With EAM (force field), we obtain for Pd3Pt2Ni3 intermetallic [R3m] (at 12 gigapascals) an average volume per atom of 13 A^3/atom.
Calculations on InGaSb2 [R3m] with r2SCAN yield an average volume per atom of 32 A^3/atom.
Calculations on the tungsten iron boride W2FeB2 [P4/mbm] (+0.5% strain applied along the [001] axis) with LDA yield an average volume per atom of 10 A^3/atom.
Calculations on Mn3Ga [Pmm2] with HSE06 yield an average volume per atom of 17 A^3/atom.
Calculations on Zr2Ta3Cr intermetallic [R-3m] (-1.2% strain applied along the [1-100] axis) with PET-OMAD-S (machine-learned potential) yield an average volume per atom of 18 A^3/atom.
Calculations on the strontium copper oxide Sr2Cu2O5 [Pbam] (-1.2% strain applied along the [100] axis) with PBEsol yield an average volume per atom of 12 A^3/atom.
Calculations on the lanthanum phosphide La2P [I4/mmm] with PBEsol yield an average volume per atom of 26 A^3/atom.
With PBEsol, we obtain for AgCu3Se2 [C2/m] an average volume per atom of 17 A^3/atom.
Calculations on the lanthanum titanium oxide La4Ti3O12 [R-3] (biaxial ε∥ = -1%, (11-20) plane) with PBEsol yield an average volume per atom of 12 A^3/atom. Experiment gives unstrained La4Ti3O12 (R-3) a volume of 12.33 Å³/atom (diffraction).
Calculations on P4S9 [P21/c] (-2% strain applied along the [100] axis) with rVV10 yield an average volume per atom of 25 A^3/atom. When unstrained P4S9 (P21/c) is measured, the volume is 25.03 Å³/atom (diffraction).
Calculations on Rh3Ni2 intermetallic [R-3m] with PBEsol yield an average volume per atom of 12 A^3/atom.
Calculations on the nickel indium arsenide Ni5InAs [P4/mmm] with r2SCAN yield an average volume per atom of 13 A^3/atom.
With r2SCAN, we obtain for the aluminum bismuth telluride Al3BiTe2 [I4/mmm] an average volume per atom of 25 A^3/atom.
With PBEsol, we obtain for the gallium aluminum phosphide Ga4AlP5 [R3m] (biaxial ε∥ = +2.4%, (0001) plane) an average volume per atom of 21 A^3/atom.
With PBEsol, we obtain for Cs4CdAs2 [R-3m] an average volume per atom of 46 A^3/atom.
With PET-OMat-S (machine-learned potential), we obtain for SnCdP2 chalcopyrite (biaxial ε∥ = -2%, (100) plane) an average volume per atom of 26 A^3/atom.
With r2SCAN, we obtain for the lead bismuth oxide PbBi2O6 [P-31m] (at 7.5 gigapascals) an average volume per atom of 15 A^3/atom.
With PET-OMAD-S (machine-learned potential), we obtain for V3Co [Pm-3n] an average volume per atom of 12 A^3/atom.
Calculations on the cesium potassium silver antimonide Cs3K2AgSb2 [R-3m] with HSE06 yield an average volume per atom of 43 A^3/atom.
Calculations on Cr2Pd3Pt5 intermetallic [Pm] (FM) with PBEsol yield an average volume per atom of 14 A^3/atom.
Calculations on HMnOI [Pmc21] (biaxial ε∥ = -1%, (010) plane) with PBEsol yield an average volume per atom of 16 A^3/atom.
Calculations on In3GaS4 [P3m1] with rev-vdW-DF2 yield an average volume per atom of 25 A^3/atom.
Calculations on C16H30Si2 [P-1] (at 0.5 gigapascals) with r2SCAN+D3(BJ) yield an average volume per atom of 9 A^3/atom. When C16H30Si2 (P-1) at ambient pressure is measured, the volume is 9.78 Å³/atom (178 K, diffraction).
With SevenNet-0+D3(BJ) (machine-learned potential), we obtain for Ga4In3P3Sb4 [R3m] (at 2 gigapascals) an average volume per atom of 26 A^3/atom.
With r2SCAN, we obtain for the ytterbium bromide YbBr2 [Pnnm] (remark: doubtful: two programs disagree under PBEsol) an average volume per atom of 32 A^3/atom. Measurements on it find a volume of 33.46 Å³/atom (diffraction).
Calculations on PtRhNiAl3 [P4mm] with HSE06 yield an average volume per atom of 13 A^3/atom.
With BEEF-vdW, we obtain for the tin bromide SnBr2 [P-3m1] an average volume per atom of 38 A^3/atom.
With r2SCAN+rVV10, we obtain for the titanium telluride Ti3Te4 [R-3m] an average volume per atom of 26 A^3/atom.
With r2SCAN, we obtain for the lead vanadium nitride Pb3VN3 [Cmcm] an average volume per atom of 19 A^3/atom.
With r2SCAN+D3(BJ), we obtain for C4H6N2Te2Ge [Pmmn] (at 4 gigapascals) an average volume per atom of 13 A^3/atom.
With r2SCAN, we obtain for the rubidium lithium gold hydride Rb2LiAuH6 [I4/mmm] (+1% strain applied along the [100] axis) an average volume per atom of 16 A^3/atom.
Calculations on Co2Rh3Al4 intermetallic [Pmmm] with PET-OMat-S (machine-learned potential) yield an average volume per atom of 16 A^3/atom.